According to PBEsol, CaPd6Pb [Fm-3m] has a ρ(300 K) for 8 nm × 8 nm wire of 43.6 μΩ-cm.

At the DD-r2SCANH with spin-orbit coupling level, tellurite (tellurium(IV) oxide) shows a calculated energy gap of 4.1 eV. In experiments on it, the optical gap is 3.7 eV (optical absorption).